According to r2SCAN+rVV10, Zn₄In₃N₅F₂ [I4̄m2, no. 119] has a volume of 14 Å³ per atom.
At the r2SCAN+rVV10 level, RaTeI [P21/c] shows a volume of 42 Å³ per atom.
At the r2SCAN level, RhSn [P-62m] shows a volume of 19 Å³ per atom. Experiment gives RhSn (P213) a volume of 16.90 Å³/atom (diffraction).
At the r2SCAN+rVV10 level, BaB₂P₄ [C2, no. 5] shows a volume of 20 Å³ per atom.
At the r2SCAN+rVV10 level, potassium lithium bromide (KLiBr₂) [R3̄m, no. 166] shows a volume of 27 Å³ per atom.
According to r2SCAN, strontium iridium hydride (SrIrH₇) [P2₁2₁2₁, no. 19] has a volume of 10 Å³ per atom.
At the HSE06 level, sodium gold iodide (NaAuI₂) [R3̄m, no. 166] shows a volume of 44 Å³ per atom.
At the r2SCAN level, wollastonite (monocalcium silicate) [P1̄, no. 2] shows a volume of 13 Å³ per atom. Experiment gives it a volume of 12.56 Å³/atom (diffraction).
According to r2SCAN+rVV10, zirconium nitride iodide [C2/c, no. 15] has a volume of 25 Å³ per atom.
At the BEEF-vdW level, lead uranate [R3̄m, no. 166] shows a volume of 15 Å³ per atom.
According to r2SCAN+rVV10, potassium sodium thallium selenide (KNaTl₂Se₄) [I422, no. 97] has a volume of 27 Å³ per atom.
At the r2SCAN level, LaGaAlH [P3m1] shows a volume of 18 Å³ per atom.
According to PBEsol, Sr4NiPd [Pmc21] has a volume of 34 Å³ per atom.
According to r2SCAN, cesium thallium iridium bromide (Cs₂TlIrBr₆) [Fm3̄m, no. 225] has a volume of 35 Å³ per atom.
According to r2SCAN, lithium manganese selenide (LiMnSe₂) [P3̄m1, no. 164] has a volume of 19 Å³ per atom.
At the r2SCAN+rVV10 level, SeIBr₂ [Imm2, no. 44] shows a volume of 33 Å³ per atom.
At the r2SCAN level, Li₂Cd₃SiAs₄ [I4̄2m, no. 121] shows a volume of 22 Å³ per atom.
According to PBEsol, germanium monophosphide [Fm3̄m, no. 225] has a volume of 17 Å³ per atom. In experiments on GeP (C2/m), the volume is 20.75 Å³/atom (90 K, diffraction).
At the r2SCAN level, lanthanum thorium oxide (La₃ThO) [Pm3̄m, no. 221] (no spin) shows a volume of 28 Å³ per atom.
According to r2SCAN+rVV10, caesium dibromochloride [Pnma, no. 62] has a volume of 35 Å³ per atom.
At the r2SCAN+rVV10 level, barium platinum hydride (Ba₂PtH₄) [P6̄m2, no. 187] shows a volume of 20 Å³ per atom.
At the r2SCAN level, the La-Ni-Cu compound LaNi₄Cu [P6̄m2, no. 187] shows a volume of 14 Å³ per atom.
According to r2SCAN, calcium nickel nitride [P4₂/mmc, no. 131] has a volume of 15 Å³ per atom. In the lab, it shows a volume of 14.98 Å³/atom (diffraction).
At the r2SCAN level, Mo2NiAl2B2 [Cmmm] shows a volume of 11 Å³ per atom.
At the r2SCAN level, CsNaAs2 [P212121] shows a volume of 33 Å³ per atom.
According to r2SCAN, B2 ScRu [Pm-3m] has a volume of 16 Å³ per atom. Experiment gives it a volume of 16.43 Å³/atom (diffraction).
According to r2SCAN, hexagonal gallium(III) phosphide has a volume of 20 Å³ per atom. Experiment gives GaP (F-43m) a volume of 20.24 Å³/atom (diffraction).
At the r2SCAN level, SrBe3P3 [Pm-3n] shows a volume of 16 Å³ per atom.
According to r2SCAN+rVV10, the Ba-Pt-Al compound BaPt₂Al₂ [P4/nmm, no. 129] has a volume of 21 Å³ per atom.
At the vdW-DF-cx level, RaHgTeS [Cmc2₁, no. 36] shows a volume of 32 Å³ per atom.
At the r2SCAN+rVV10 level, CaHgCl4 [P-1] shows a volume of 27 Å³ per atom.
According to r2SCAN, LaB2C4 [Cmmm] has a volume of 12 Å³ per atom.